Simulation summary

[PBE0@PBE] Sb₂Se₃ (#62), ultrathin sheet, 1 layer: calculated minimum vertical band gap = 1.986 eV; vs expt.: bulk Sb2Se3 (orthorhombic, Pnma): smallest direct gap = 1.17 eV (298 K)
[HSE06@PBE] Ga3AlIn2N6 (P31m), (10-10) surface, 14.8 Å film: calculated minimum vertical band gap = 2.404 eV
[HSE06@PBE] GeSe₂ (#122): calculated minimum vertical band gap = 2.485 eV; vs expt.: GeSe2 (P21/c): band gap = 2.5 eV (crystalline)
[HSE06@PBE] CdZnTe2 (I-42d), (110) surface, 8.9 Å film: calculated minimum vertical band gap = 2.378 eV
[HSE06@PBE] Si3Ge2C3 (Fmm2): calculated minimum vertical band gap = 1.109 eV
[LDA] HfPtS₂Se₂ (#6), ultrathin sheet, 1 layer: calculated minimum vertical band gap = 0.878 eV
[HSE06] BN (P-6m2), sheet, 4 layers: calculated minimum vertical band gap = 5.841 eV; vs expt.: BN (hexagonal (h-BN), P63/mmc): smallest direct gap = 6.4 eV (film, 300 K, photocurrent spectroscopy)
[HSE06] AlAs₃GaIn(11-20) (#156), 4.1 Å film: calculated minimum vertical band gap = 2.542 eV
[PBEsol] AlGa₂InP₄ (#8): calculated minimum vertical band gap = 1.184 eV
[HSE06@PBE] SbSe₃Sr (#148), ultrathin sheet, 1 layer: calculated minimum vertical band gap = 2.362 eV
[HSE06@PBE] BiSb₃Sn₂Te₈ (#8) (remark: doubtful: the step to a band edge, which was taken from another method's bands, may not hold here): calculated minimum vertical band gap = 0.294 eV
[RPBE] Ge₂O₆Ti(001) (#5), 11.6 Å film: calculated minimum vertical band gap = 3.614 eV